How well do first-principles methods describe Ba3YB9O18 (P63/m)?

Volume: calculated: r2SCAN meta-GGA 12.26 Å³/atom | measured: 12.20 Å³/atom (293 K, diffraction)
Density: calculated: r2SCAN meta-GGA 3.87 g/cm³ | measured: 3.89 g/cm³ (calculated from X-ray cell)